Benchmark for C13H15ClO7 (P1)

### Volume
| source | value | notes |
|---|---|---|
| r2SCAN+rVV10 | 8.95 Å³/atom | calculated |
| experiment | 9.43 Å³/atom | 293 K, diffraction |